Calculated properties

At the PBE level, indium (In) (I4/mmm) shows a mean atomic volume of 27.8 Å³/atom. In the lab, it shows a volume of 25.49 Å³/atom (diffraction). At the WC level, strontium aluminum titanium oxide (SrAl₂TiO₆) (I4̄2m) shows a calculated energy band gap of 1.40 eV. At the MACE-MPA-0 (machine-learned potential) level, ordered InAl₀.₅Ga₀.₅O₃ (R3) shows an elastic stiffness c44 of 72.90 GPa, a ν (Hill average) of 0.291, an aggregate compressional wave velocity V_P of 6.582 km/s, a transverse elastic wave velocity in the polycrystal of 3.571 km/s and a Debye temperature Θ_D from the average sound velocity of 533.4 K. At the PBE level, magnesium zinc oxide (Mg₂ZnO₃) (I4/mmm) ((001) plane strained biaxially by +1.5%) shows a mean atomic volume of 10.0 Å³/atom. According to HSEsol, Ag5AsS4 (Cmc21) has a calculated energy band gap of 1.66 eV. At the PBEsol+D3(BJ) level, wurtzite InAs (P63mc) (remark: doubtful) shows a polycrystalline shear modulus in the Voigt-Reuss-Hill approximation of 23.55 GPa, a Young's modulus E in the Hill approximation of 62.70 GPa, an elastic stiffness c11 of 94.78 GPa, an elastic stiffness c12 of 52.89 GPa, an elastic stiffness c13 of 35.90 GPa and an elastic stiffness c33 of 117.6 GPa. Experimentally, InAs (F-43m) has a shear modulus of 29.5 GPa (isotropic average of measured elastic constants) and a Young's modulus of 74 GPa. According to PBE+D3(BJ), Ga2AlN3 (R3) has a mean atomic volume of 11.3 Å³/atom. According to PBEsol, CoPt intermetallic (Pm3̄m) has a magnetic moment of 1.13 μB/atom. In the lab, CoPt (tetragonal, P4/mmm) shows a saturation moment per atom of 1.18 μB (low temperature).